Calculated properties

Task: estimate the r²SCAN result for LaLuO3 (P-6m2).
Answer: volume 20 A^3/atom

Task: estimate the r²SCAN result for NiCoSi₄ (Pmmn).
Answer: volume 13 A^3/atom

Task: estimate the Stillinger-Weber (force field) result for ZnHg₂S₃ (Cmc2₁).
Answer: volume 23 A^3/atom

Q: What does PBEsol give for ZnGaAsS (R3m)?
A: The volume is 21 A^3/atom.

Task: estimate the MACE-MPA-0 (machine-learned potential) result for HfZr2O (C2/c).
Answer: volume 18 A^3/atom

Task: estimate the PBEsol result for orthorhombic LaGaO3 (Pnma).
Answer: volume 12 A^3/atom
In the lab, LaGaO3 (Pnma) shows a volume of 11.74 Å³/atom (diffraction).

Q: What does PBEsol give for MoSc₂Si₂ (P4/mbm)?
A: The volume is 17 A^3/atom.

Task: estimate the PET-OMat-S (machine-learned potential) result for NbCrF₆ (P4/mmm) (remark: doubtful: it relaxed to a cell whose proportions differ from the given one's by over 8%).
Answer: volume 18 A^3/atom
Experimentally, NbCrF6 (I4/mmm) has a volume of 16.22 Å³/atom (293 K, diffraction).

Q: What does MACE-MPA-0 (machine-learned potential) give for ordered RbO₂I₀.₂₅Cl₀.₇₅ (Imm2)?
A: The volume is 22 A^3/atom.

Task: estimate the PBEsol result for ordered ZrTe₀.₇₅Se₀.₂₅ (Pm).
Answer: volume 23 A^3/atom

Task: estimate the PBEsol result for Zr6IrSe2 (P-62m).
Answer: volume 19 A^3/atom

Q: What does r²SCAN give for ordered MgSe₀.₅S₀.₅ (P4̄m2)?
A: The volume is 24 A^3/atom.

Task: estimate the PBEsol result for Al₄PtIr₃ (Pmmm).
Answer: volume 14 A^3/atom

Q: What does PET-OMat-S (machine-learned potential) give for ordered GaAlTe₂.₅Se₀.₅ (P1)?
A: The volume is 32 A^3/atom.

Task: estimate the r²SCAN result for Ga3AlP2Sb2 (R3m).
Answer: volume 25 A^3/atom

Q: What does PBEsol give for AgW₇ (Cmmm)?
A: The volume is 16 A^3/atom.

Q: What does PBEsol give for PtK₂I₃Br (Amm2)?
A: The volume is 39 A^3/atom.

Task: estimate the r²SCAN result for Y5CuGa4 (P4/mmm).
Answer: volume 22 A^3/atom

Task: estimate the r²SCAN result for FeCoNi2 (P-3m1).
Answer: volume 11 A^3/atom

Task: estimate the PET-MAD-S 1.6 (machine-learned potential) result for ordered CaAl₀.₅Ga₃.₅ (C222).
Answer: volume 20 A^3/atom

Q: What does r²SCAN give for MnCu2In (Fm-3m)?
A: The volume is 15 A^3/atom.
Experimentally, MnCu2In (Fm-3m) has a volume of 15.02 Å³/atom (diffraction).

Task: estimate the r²SCAN result for RhKCsF₆ (P3m1).
Answer: volume 17 A^3/atom

Task: estimate the MACE-MPA-0 (machine-learned potential) result for AgAlO2 (I-42d).
Answer: volume 13 A^3/atom
In the lab, AgAlO2 (P63/mmc) shows a volume of 11.09 Å³/atom (diffraction).

Task: estimate the PBEsol result for CuAgCs₂Br₃Cl₃ (Fmm2).
Answer: volume 28 A^3/atom

Task: estimate the HSE06 result for InAgTeSe (I2₁2₁2₁).
Answer: volume 31 A^3/atom

Task: estimate the PBEsol result for PtZrGe (Pnma).
Answer: volume 17 A^3/atom
Measurements on it find a volume of 16.91 Å³/atom (295 K, diffraction).

Q: What does r²SCAN+rVV10 give for MnAs₂F₁₂ (P1̄)?
A: The volume is 12 A^3/atom.

Q: What does r²SCAN+D4 give for Na₆OTe₂ (P3̄m1)?
A: The volume is 23 A^3/atom.

Q: What does PBEsol give for HgSe (Cmc2₁)?
A: The volume is 29 A^3/atom.
Experimentally, HgSe (F-43m) has a volume of 27.98 Å³/atom (diffraction).

Task: estimate the r²SCAN result for ordered In₀.₂Ga₀.₂Al₀.₆Sb (R3m).
Answer: volume 30 A^3/atom

Task: estimate the PBEsol result for Al₈RhCoRu₆ (Cmmm).
Answer: volume 13 A^3/atom

Q: What does HSE06 give for Ga₂PdSc₃ (P4/mmm)?
A: The volume is 19 A^3/atom.